Simulation summary

crystal	symmetry	system	method	result	observed
Al3P2As	C222, #21	-	DFT (r2SCAN)	density 2.831 g/cm³; mean distance to the nearest neighbour 2.389 Å; lattice constant a 5.544 Å; lattice constant b 16.63 Å; lattice constant c 5.544 Å; mean distance from the Al site to its 4 nearest neighbours 2.401 Å	-
TiWSi2C4	P3m1, #156	-	DFT (r2SCAN)	density 6.002 g/cm³; mean distance to the nearest neighbour 1.931 Å; lattice constant a 3.157 Å; lattice constant c 10.77 Å; mean distance from the Ti site to its 4 nearest neighbours 2.017 Å	-
Ag2Cu3Al3	R32, #155	-	DFT (r2SCAN)	density 7.049 g/cm³; mean distance to the nearest neighbour 2.495 Å; lattice constant a 6.697 Å; lattice constant c 8.866 Å; mean distance from the Cu site to its 14 nearest neighbours 2.822 Å	-
L12 Ni3Mn	Pm-3m	-	DFT (r2SCAN)	density 8.587 g/cm³; mean distance to the nearest neighbour 2.509 Å; lattice constant a 3.548 Å; mean distance from the Mn site to its 12 nearest neighbours 2.509 Å	a = 3.59 Å (295 K)
RuPt	R-3m, #166	-	DFT (PBEsol)	density 17.30 g/cm³; mean distance to the nearest neighbour 2.634 Å; lattice constant a 2.705 Å; lattice constant c 26.91 Å; mean distance from the Ru site to its 12 nearest neighbours 2.683 Å	-
BiHBr2	P63/mmc	-	r2SCAN+D3(BJ)	density 6.483 g/cm³; mean distance to the nearest neighbour 2.642 Å; lattice constant a 3.909 Å; lattice constant c 14.32 Å; mean distance from the Bi site to its 3 nearest neighbours 2.257 Å	-
MgZnAg2	Fm-3m	-	DFT (r2SCAN)	density 7.652 g/cm³; mean distance to the nearest neighbour 2.782 Å; lattice constant a 6.424 Å; mean distance from the Zn site to its 8 nearest neighbours 2.782 Å	a = 6.452 Å (diffraction)
BaCaPBr	R-3m, #166	-	DFT (r2SCAN)	density 3.507 g/cm³; mean distance to the nearest neighbour 3.052 Å; lattice constant a 4.875 Å; mean distance from the P site to its 4 nearest neighbours 2.926 Å	-
TaNbAg	P4/nmm, #129	-	DFT (r2SCAN)	density 11.95 g/cm³; mean distance to the nearest neighbour 2.827 Å; lattice constant a 3.342 Å; lattice constant c 9.493 Å; mean distance from the Ag site to its 14 nearest neighbours 3.023 Å	-
Ir5Pt	P4/mmm, #123	-	DFT (r2SCAN)	density 22.24 g/cm³; mean distance to the nearest neighbour 2.697 Å; lattice constant a 2.726 Å; lattice constant c 11.62 Å; mean distance from the Pt site to its 12 nearest neighbours 2.766 Å	-
NaAgZnSiTe4	I-4	-	DFT (r2SCAN)	density 4.853 g/cm³; mean distance to the nearest neighbour 2.644 Å; lattice constant a 6.733 Å; lattice constant c 11.09 Å; mean distance from Na to its 4 nearest neighbours 3.050 Å; mean distance from Ag to its 4 nearest neighbours 2.832 Å	-
FrRbCuAgTe2	C2/m, #12	-	hybrid DFT (HSE06)	density 5.744 g/cm³; mean distance to the nearest neighbour 3.055 Å; lattice constant a 23.77 Å; lattice constant b 4.674 Å; lattice constant c 8.137 Å; β of the conventional cell 109.9 °	-
ZnTiF6	Fm-3m, #225	+1.5% biaxial strain parallel to (001)	DFT (r2SCAN)	density 3.160 g/cm³; mean distance to the nearest neighbour 1.889 Å; shortest distance from F to its first shell of neighbours 1.871 Å; longest distance from F to its first shell of neighbours 2.057 Å; strain normal to the (001) plane -0.617 %	-
Na2SbInTe4	P2/m, #10	-	DFT (r2SCAN)	density 5.301 g/cm³; mean distance to the nearest neighbour 3.081 Å; lattice constant a 7.504 Å; lattice constant b 4.358 Å; lattice constant c 7.999 Å; β of the conventional cell 108.3 °	-
Cd6S5Se	R3m	-	DFT (r2SCAN)	density 4.874 g/cm³; mean distance to the nearest neighbour 2.554 Å; lattice constant a 4.187 Å; lattice constant c 61.50 Å; mean distance from the Cd site to its 4 nearest neighbours 2.564 Å	-
Pd8Ag	I4/mmm	-	DFT (r2SCAN)	density 11.68 g/cm³; mean distance to the nearest neighbour 2.767 Å; lattice constant a 8.327 Å; lattice constant c 3.935 Å; mean distance from Pd to its 12 nearest neighbours 2.777 Å	-